DFT results

crystal & space group & case & theory & remark & result & lab value \\
\hline
LaY2Cd & Pmm2 & - & r2SCAN meta-GGA & - & wavenumber of the lowest-lying optical phonon at the Brillouin zone centre (negative if imaginary) 62.65 cm-1 & - \\
Al$_2$In$_2$PAs$_3$ & Pmm2, orthorhombic & - & r2SCAN+D4 & - & enthalpy of formation -0.49 eV atom⁻¹ & - \\
Hg2SnGeAs2P2 & C2 & - & DFT (PBEsol) & - & bulk elastic modulus 64 GPa & - \\
Zr$_3$SSe$_5$ & P3m1, trigonal & at 4 GPa & rVV10 & without LO-TO splitting & highest optical phonon frequency at Γ 311 cm-1 & - \\
CuSrO$_2$ & Cmmm, orthorhombic & - & TM & - & calculated band gap 0.00 eV & CuSrO2 (Cmcm): band gap = 1.42 eV (single crystal, 300 K, polarized absorption) \\
AgSr & R-3m, rhombohedral & - & DFT (PBEsol) & without LO-TO splitting & highest optical phonon frequency at Γ 163 cm-1 & - \\
CdAgNaGeSe$_4$ & I-4, tetragonal & - & DFT-LDA & doubtful & directionally averaged hole effective mass (harmonic mean) 0.677 m_0 & - \\
stannite Cu2HgGeS4 & I-42m & - & r2SCAN meta-GGA & - & a 5.507 Å; length of lattice vector c 10.49 Å; ρ 5.515 g cm⁻³; mean nearest-neighbour distance 2.304 Å; shortest Cu–neighbor distance in the first coordination shell 2.299 Å; maximum first-shell bond length around copper 2.299 Å & a = 5.487, c = 10.543 Å (stannite, 300 K), density = 5.5339 g/cm³ (tetragonal, low-temperature modification, X-ray density) \\
Ga$_3$InSb$_4$ & P3m1, trigonal & - & DFT (PBEsol) & - & bulk elastic modulus 48 GPa & - \\
AlGa$_2$In$_3$Sb$_6$ & Pmm2, orthorhombic & - & DFT (PBEsol) & - & G$_{Hill}$ 22.93 GPa; polycrystalline Young's modulus (Hill) 58.86 GPa; ν$_H$ 0.283; H$_V$ (empirical estimate) 3.463 GPa; speed of sound (longitudinal, polycrystalline) 3.740 km/s; speed of sound (shear waves, polycrystal) 2.057 km/s & - \\
CdSiN$_2$ & I-42d, tetragonal & under biaxial strain of -1.2% in the (001) plane & DFT (PBEsol) & - & V/N 11.7 Å³/atom & - \\
Al3P2As & Imm2 & - & MGGAC & - & directionally averaged hole effective mass (harmonic mean) 0.426 m_0 & - \\
CuTlO2 & R-3m & - & HISS & without LO-TO splitting & highest optical phonon frequency at Γ 664 cm-1 & - \\
Pt$_2$P$_3$N & P2$_1$, monoclinic & -1.5% uniaxial deformation along [010] & r2SCAN meta-GGA & - & V/N 14.1 Å³/atom & - \\
Sr$_4$Br$_7$Cl & Pm, monoclinic & - & PET-OMAD-S+D3(BJ) (machine-learned potential) & - & G$_{Hill}$ 10.61 GPa; polycrystalline Young's modulus (Hill) 27.70 GPa; highest Gamma-point phonon wavenumber of the calculated cell 183.4 cm-1; mixing enthalpy with respect to Pnma SrBr$_2$ and Pnma SrCl$_2$ 3.876 meV atom⁻¹; ν$_H$ 0.305; speed of sound (longitudinal, polycrystalline) 3.018 km/s & - \\
L21 AlCo$_2$Ti & - & +1% uniaxial deformation along [110] & r2SCAN meta-GGA & - & V/N 12.3 Å³/atom & - \\
LaO$_2$ & Amm2, orthorhombic & - & HSE06+BSE & doubtful & binding energy E$_b$ of the lowest-energy direct exciton 1.349 eV; energy of the lowest optically active exciton 3.564 eV; n$_{BSE}$(589 nm) 2.022 & - \\
Mg$_5$S$_4$Te & I-4m2, tetragonal & under biaxial strain of +2.25% in the (001) plane & DFT (PBEsol) & - & E$_{strained}$ − E$_{unstrained}$ 2.675 meV atom⁻¹; average of the two in-plane principal stresses (tension taken as positive) 0.747 GPa & - \\
TaTi2SiC4 & P3m1 & - & r2SCAN meta-GGA & - & ρ 5.790 g cm⁻³; mean nearest-neighbour distance 1.975 Å; a 3.309 Å; length of lattice vector c 10.67 Å; average of the 4 shortest interatomic distances from the Ta site 2.060 Å & - \\
Al4Te4BrClI2 & P1 & - & rVV10 & - & enthalpy of formation -0.80 eV atom⁻¹ & - \\
CsN2 & I4/mmm & on the lattice of CsO2 & WC & - & density of states within about 0.2 eV of the Fermi energy 0.619 states/eV per atom; Fermi-surface average of v$_F$ 3.998 10⁵ m/s; orientationally averaged unscreened plasma frequency 3.740 eV; bare in-plane plasma frequency ω$_p$,ab 3.346 eV; Drude ħω_p (c-axis component) 4.425 eV; ⟨ρλ⟩ (orientational average) 15.85 10⁻¹⁶ Ω m² & - \\
AlPdRh$_2$ & I4/mmm, tetragonal & in the unit cell of Rh$_2$PdSn & DFT (PBEsol) & - & density of states within about 0.2 eV of the Fermi energy 1.382 states/eV per atom; Fermi-surface average of v$_F$ 2.062 10⁵ m/s; orientationally averaged unscreened plasma frequency 3.652 eV; bare in-plane plasma frequency ω$_p$,ab 3.700 eV; Drude ħω_p (c-axis component) 3.552 eV; ⟨ρλ⟩ (orientational average) 10.12 10⁻¹⁶ Ω m² & - \\
AlAg$_2$Li & Fm-3m, cubic & - & HSE06 hybrid DFT & - & V/N 15.8 Å³/atom & volume = 15.74 Å³/atom (diffraction) \\
PbBeSb$_2$ & I-42d, tetragonal & under biaxial strain of +1% in the (100) plane & HSE06 hybrid DFT & - & V/N 29.3 Å³/atom & - \\